Q: What does DFT-PBE give for perovskite LuMnO₃?
A: The max. atomic moment is 3.02 μB, the Js is 0.00 T and the ferromagnetic stabilization energy relative to the lowest competing magnetic order is -41 meV per magnetic atom.
Experiment gives it an ordered moment of 3.37 μB (for Mn, 8 K, neutron powder diffraction).

Task: estimate the r2SCANh result for orthorhombic CuCrO₄ [Cmcm, no. 63].
Answer: max. atomic moment 0.74 μB, Js 0.00 T and ferromagnetic stabilization energy relative to the lowest competing magnetic order -2 meV per magnetic atom